K4Fe3F12 (R-3m): theory against experiment

Net moment. Calculations give 0.001 μB/atom with DFT (PBE). In the lab it is 0.285 μB/atom (at 10 K, by magnetisation and neutron diffraction, on a powder).

Volume. Calculations give 14.02 Å³/atom with r2SCAN+U, 14.85 Å³/atom with DFT (PBE) and 14.46 Å³/atom with hybrid DFT (HSE06). Experiment gives 14.18 Å³/atom (296 K, diffraction).